Calculated properties

At the AM05 level, MoRu3Al2 (space group No. 123) shows a density of states within about 0.4 eV of the Fermi level of 0.637 states/eV per atom.
According to HSE06, an osmium-for-iron substitution (Os_{Fe}) in LiNbFeSn (space group No. 216) (1 in 8) has a calculated widest gap near the Fermi level of 1.137 eV and a calculated gap between filled and empty levels of 1.137 eV.
At the r2SCAN level, zinc tungstate (ZnWO4) (space group No. 14) shows a volume of 11.1 Å³/atom. Measurements on ZnWO4 (P2/c) find a volume of 11.03 Å³/atom (diffraction).
According to r2SCAN+D3(BJ), a freestanding sheet of PtNb2Se6 (space group No. 12) (2 layers) has a mean distance to the nearest neighbour of 2.525 Å, a height between the outermost atoms of 10.09 Å and a mean spacing of the layers of 6.213 Å.
At the r2SCAN+SOC level, a bromine-for-tellurium substitution (Br_{Te}) (next to 2 Hg and 2 Zn) in ordered Hg0.25Zn0.75Te (space group No. 25) (1 in 16) (remark: doubtful: it includes the strain energy of another functional's geometry) shows a substitution energy of 0.32 eV.
At the HSE06@PBE level, Al2Ge2O7 (0 0 1) (space group No. 15) (9.1 Å film) shows an electron affinity of 3.86 eV.
According to PBEsol, In2Ga3N3As2 (0 1 0) (space group No. 8) (5.4 Å film) has a surface energy of 0.79 J/m2.
At the WC level, BeHg3Te4 (space group No. 121) (remark: doubtful: it includes the strain energy of another functional's geometry) shows an energy of formation of -0.17 eV/atom.
At the r2SCAN+D3(BJ) level, a neutral Te-on-S antisite (site 6 of 7) in Mo2V2S7Te (space group P3m1) (36-atom cell) shows a mean outward shift of the defect site's first shell of neighbours of 0.146 Å and a largest shift of a host atom of 0.170 Å.
According to r2SCAN, ZrTaCSn (11-20) (space group No. 164) (8.2 Å film) has a mean distance to the nearest neighbour of 2.353 Å, a distance between the film's outermost nuclei of 6.834 Å and a shortest distance between two atoms of 2.086 Å.
At the MACE-MPA-0 (machine-learned potential) level, Lu substituting for Y (14-fold site) in Y5Ir3 (space group P63/mcm) (1 in 20) shows a substitution energy of -0.28 eV.
According to r2SCAN+D3(BJ), a freestanding sheet of MgV2Cl6 (space group No. 12) (1 layer) (remark: not the ground state) has a largest spin moment on one atom of 2.625 μB.